CuAu-ordered CuGaS2 in P-4m2 was studied in PET-OMAD-S+D3(BJ) (machine-learned potential), where its formation energy equals -0.66 eV per atom. Within PBEsol, Pd3Co in P4/mmm, No. 123 (biaxially strained by -1% in the (001) plane) is found to have a computed band gap of 0.00 eV. GaInTi4 in C2/m, No. 12 was studied in r2SCAN (remark: doubtful: it relaxed to a cell whose proportions differ from the given one's by over 8%), where its bulk modulus equals 121 GPa. Within r²SCAN+D3(BJ)-ATM, orthorhombic yttrium indium oxide is found to have a formation energy of -2.87 eV per atom. HCdOF in Pnma was studied in DD-RSH-CAM, where its computed band gap equals 6.37 eV. Within SCAN+rVV10, AgCuScY in P4mm, No. 99 is found to have a computed band gap of 0.00 eV. Within PET-OMat-S (machine-learned potential), NiRhMo2 in P4/mmm, No. 123 is found to have a shear modulus (Hill average) of 106.9 GPa, a Young's modulus (Hill average) of 279.8 GPa, an elastic constant C11 of 312.4 GPa, an elastic constant C12 of 232.6 GPa, an elastic constant C13 of 187.5 GPa and an elastic constant C33 of 359.1 GPa. Within r2SCAN, In3Pd2 in P-3m1, No. 164 (-1% [11-20] uniaxial strain) is found to have a density of states within about 0.2 eV of the Fermi level of 0.277 states/eV per atom, an energy relative to the unstrained cell of 0.558 meV/atom and a uniaxial stress, positive in tension of -0.972 GPa. Within TASK, gadolinium tantalate in P2/c, No. 13 ((001) biaxial strain, ε_∥ = +2%, ε_⊥ = 0) is found to have a net magnetic moment of 1.17 μB per atom. Measurements on unstrained GdTaO4 (C2/c) find a saturation moment per atom of 1.147 μB (powder, saturating magnetisation at 2 K and 9 T). niobium monosulfide in P-6m2, No. 187 (biaxially strained by +2% in the (10-10) plane) was studied in rev-vdW-DF2, where its density of states within about 0.2 eV of the Fermi level equals 0.663 states/eV per atom, its mean Fermi velocity equals 5.497 10⁵ m/s, its energy relative to the unstrained cell equals 13.31 meV/atom and its mean in-plane stress, positive in tension equals 6.560 GPa. WTi3 in Cmcm, No. 63 was studied in PBEsol, where its volume equals 16.0 Å³ per atom. Within PBEsol, HgMn2Mg3Se6 in P3m1, No. 156 (cell parameters taken from Mg3Mn2HgS6) is found to have a density of states within about 0.4 eV of the Fermi level of 0.181 states/eV per atom, a spin polarisation near the Fermi level of -56.70 % and a largest spin moment on one atom of 4.151 μB. Within HISS, TiNbRu2 in Cmcm is found to have a volume of 14.8 Å³ per atom. Within optB88-vdW, Ru2Si in Fm-3m, No. 225 (under 12 GPa) (remark: without LO-TO splitting) is found to have a highest zone-center phonon frequency of 414 cm⁻¹. Sr2SiS4 in P21/m was studied in PBEsol, where its lowest optical phonon at the zone centre (negative if imaginary) equals -30.41 cm⁻¹. Within r²SCAN+rVV10, Al2S2ClBr in Cm (+2.4% biaxial strain in the (010) plane) is found to have a computed band gap of 3.84 eV. Within HSE06, CdLiPTe4 in I-4, No. 82 (-0.8% [110] uniaxial strain) is found to have a lattice constant c of 10.62 Å, a density of 4.577 g/cm³, a mean distance to the nearest neighbour of 2.553 Å, a shortest distance from Cd to its first shell of neighbours of 2.838 Å, a longest distance from Cd to its first shell of neighbours of 2.839 Å and a mean transverse strain of 0.256 %. In3GaAs4 in P-3m1, No. 164 (sheared by +3% between the [1-100] and [0001] axes) was studied in PBEsol (remark: without LO-TO splitting), where its highest zone-center phonon frequency equals 154 cm⁻¹. Zn2Ru4HfGe in P4/mmm, No. 123 was studied in HSE06, where its density of states within about 0.2 eV of the Fermi level equals 0.647 states/eV per atom. Within BEEF-vdW, Mg3NiSc4 in Im-3m is found to have a formation energy of -0.07 eV per atom. Within r²SCAN+SOC, Cu3TlSeS in C2/m, No. 12 is found to have a computed band gap of 0.31 eV. Within PBEsol on HSE06 bands+SOC, Zn2SnSiN4 in Pm is found to have an electron mobility at 300 K (mean over directions) of 558.0 cm²/(V s). ScSb2Se2S2Br in C2/m (+1% uniaxial strain along [010]) was studied in rVV10, where its lowest optical phonon at the zone centre (negative if imaginary) equals 45.81 cm⁻¹. Ga3Al3Ni4V2 in I4/mmm, No. 139 was studied in HSE06, where its density of states within about 0.4 eV of the Fermi level equals 0.353 states/eV per atom. Within PBEsol, LuScCs2S4 in P-3m1, No. 164 is found to have a formation energy of -1.82 eV per atom. Within PET-OMat-S (machine-learned potential), MnNb2 in I4/mmm, No. 139 is found to have a volume of 15.9 Å³ per atom. TaRu5 in Amm2 was studied in r2SCAN, where its density of states within about 0.4 eV of the Fermi level equals 0.947 states/eV per atom. Within r²SCAN+D3(BJ)-ATM, Li2H4O2BrI in Pmm2, No. 25 is found to have a static dielectric constant of 12.4. K2BaMo2O8 in R-3m was studied in WC, where its formation energy equals -2.51 eV per atom. CoTi3 in Immm, No. 71 was studied in PBEsol, where its formation energy equals -0.21 eV per atom. Within PET-OMat-S+D3(BJ) (machine-learned potential), ZnCdBeTe2Se in C2, No. 5 is found to have a volume of 25.9 Å³ per atom. Within r²SCAN+rVV10, calcium tungstate in I41/a, No. 88 is found to have a formation energy of -2.91 eV per atom. Experiment gives CaWO4 (I41/a) a formation enthalpy of -392.5 kcal/mol (298 K).